First-principles data

PET-OMAD-S (machine-learned potential) run on HfTa3C4 (I4/mmm) (remark: without LO-TO splitting) finished: maximum zone-center phonon frequency (no LO-TO splitting) = 662 cm^-1
LDA run on half-Heusler magnesium silver antimonide finished: atomic volume = 21.9 Å³ per atom; vs measured: MgAgSb (I-4c2): volume = 22.27 Å³/atom (diffraction)
PBEsol run on B2 AuZn (Pm-3m) finished: mean density of states in a window of roughly ±0.2 eV centred on EF = 0.221 states/eV per atom
rev-vdW-DF2 run on AlBN2 (Cm) finished: a-axis lattice constant = 5.674 Å, cell length b = 2.723 Å, lattice constant c = 4.851 Å, density ρ = 3.003 g/cc, ⟨dNN⟩ = 1.592 Å, lattice parameter β (conventional cell) = 103.8 °
PBE run on cubic boron nitride (remark: without LO-TO splitting) finished: maximum zone-center phonon frequency (no LO-TO splitting) = 1026 cm^-1; vs measured: highest zone-centre phonon = 1056 cm⁻¹ (zinc blende (cubic), Raman scattering)
MACE-MPA-0 (machine-learned potential) run on ordered Sc0.75Al0.25N (I4/mmm), biaxially strained by +0.5% in the (001) plane finished: atomic volume = 10.9 Å³ per atom
PET-MAD-S 1.6 (machine-learned potential) run on SrGaSiH (P3m1), -1% biaxial strain in the (0001) plane finished: atomic volume = 18.5 Å³ per atom; vs measured: unstrained SrGaSiH (P3m1): volume = 19.00 Å³/atom (diffraction)
PBEsol run on NaNCO (R3m) finished: atomic volume = 14.2 Å³ per atom; vs measured: volume = 13.93 Å³/atom (diffraction)
rSCAN run on lonsdaleite silicon, at 2 GPa finished: directionally averaged hole effective mass (harmonic mean) = 0.250 m₀; vs measured: Si (phase not stated) at ambient pressure: hole mass = 0.16 m_e (smallest effective mass)
GLLB-SC run on cubic boron arsenide finished: electron effective mass m* = 0.29 m₀
r2SCAN run on WNb (Pm-3m) finished: intrinsic resistivity at 300 K = 4.7 μΩ cm
PBEsol run on NbZrC2 (P4/nmm), superlattice with a 2 + 2 repeat finished: atomic volume = 11.8 Å³ per atom
PET-OMAD-S (machine-learned potential) run on chalcopyrite magnesium germanium phosphide finished: shear modulus (VRH average) = 29.96 GPa, E_VRH = 78.26 GPa, elastic stiffness constant C11 = 101.4 GPa, elastic stiffness constant C12 = 53.02 GPa, elastic stiffness constant C13 = 54.43 GPa, elastic stiffness constant C33 = 81.60 GPa
PBEsol run on CuRuTi2 (P4/mmm) finished: E_form = -0.39 eV per atom
r2SCAN+SOC run on Al5VTaTi (P4/mmm) finished: mean density of states in a window of roughly ±0.2 eV centred on EF = 0.377 states/eV per atom
PBE run on NbTiN2 (P-6m2) finished: mean density of states in a window of roughly ±0.2 eV centred on EF = 0.641 states/eV per atom, Fermi-surface average of vF = 2.344 10⁵ m/s
PET-MAD-S 1.6 (machine-learned potential) run on NiLa (Cmcm) finished: atomic volume = 22.2 Å³ per atom
PBEsol run on zinc-blende CdTe (F-43m) finished: elastic stiffness constant C44 = 19.64 GPa, Poisson's ratio (Voigt–Reuss–Hill average) = 0.348, isotropic aggregate VP = 3.215 km/s, polycrystalline transverse sound velocity = 1.552 km/s, elastic Debye temperature θD = 160.0 K; vs measured: C44 = 19.9 GPa (cubic, single crystal), Poisson's ratio = 0.41 (zincblende), longitudinal speed of sound = 3.4 km/s (zincblende, 300 K), transverse speed of sound = 1.7 km/s (zincblende, 300 K), Debye temperature = 160 K (cubic)
PBEsol run on WC-type MoN (P-6m2) finished: product of resistivity and electron mean free path in the ab plane = 6.115 10⁻¹⁶ Ω m², ρλ along the c-axis = 4.567 10⁻¹⁶ Ω m²
vdW-DF-C09 run on fluorite-type Ga2Au, biaxially strained by -1.5% in the (001) plane finished: mean density of states in a window of roughly ±0.2 eV centred on EF = 0.317 states/eV per atom, Fermi-surface average of vF = 11.39 10⁵ m/s, avg. in-plane stress (+ = tension) = -0.798 GPa
PBEsol run on zincblende gallium antimonide finished: bulk modulus B0 = 51 GPa; vs measured: bulk modulus = 57 GPa (zincblende)
LDA run on LaCsS2 (R-3m) finished: atomic volume = 30.6 Å³ per atom
LDA run on GaAlSb2 (P-4m2), +1.2% biaxial strain in the (001) plane finished: calculated smallest direct gap = 0.184 eV
PBEsol run on wurtzite beryllium sulphide (remark: without LO-TO splitting) finished: maximum zone-center phonon frequency (no LO-TO splitting) = 610 cm^-1
LDA run on Mo2CGe (P-6m2) finished: E_form = -0.06 eV per atom
MS2 run on PtCs2C2 (P-3m1) (remark: without LO-TO splitting) finished: maximum zone-center phonon frequency (no LO-TO splitting) = 1834 cm^-1; vs measured: highest zone-centre phonon = 1835 cm⁻¹ (powder, Raman)
PBE+D3 run on 2H-aluminum nitride, +1.5% axial strain in the [11-20] direction finished: atomic volume = 10.5 Å³ per atom; vs measured: unstrained AlN (P63mc): volume = 10.43 Å³/atom (diffraction)
PET-OMAD-S (machine-learned potential) run on fluorite-type strontium bromide finished: isotropic aggregate VP = 3.255 km/s, polycrystalline transverse sound velocity = 1.601 km/s, elastic Debye temperature θD = 167.8 K
GW (G0W0 from LDA) run on T2-Al2MgC2, at 2 GPa finished: calculated smallest direct gap = 3.863 eV
revPBE+D3(BJ) run on cadmium(II) chloride (CdCl2) (R-3m), biaxially strained by +1.2% in the (0001) plane finished: calculated VBM–CBM gap = 3.53 eV; vs measured: unstrained CdCl2 (R-3m): band gap = 6.4 eV (single crystal, near-normal-incidence reflectance)
LDA run on TlNaS2 (R-3m) finished: E_form = -0.65 eV per atom
PET-OMAD-S (machine-learned potential) run on bcc potassium metal finished: elastic stiffness constant C11 = 1.21 GPa, elastic stiffness constant C12 = 6.14 GPa, elastic stiffness constant C44 = 3.10 GPa; vs measured: C11 = 3.715 GPa (single crystal), C12 = 3.15 GPa (bcc, single crystal, 295 K), C44 = 1.9 GPa (300 K)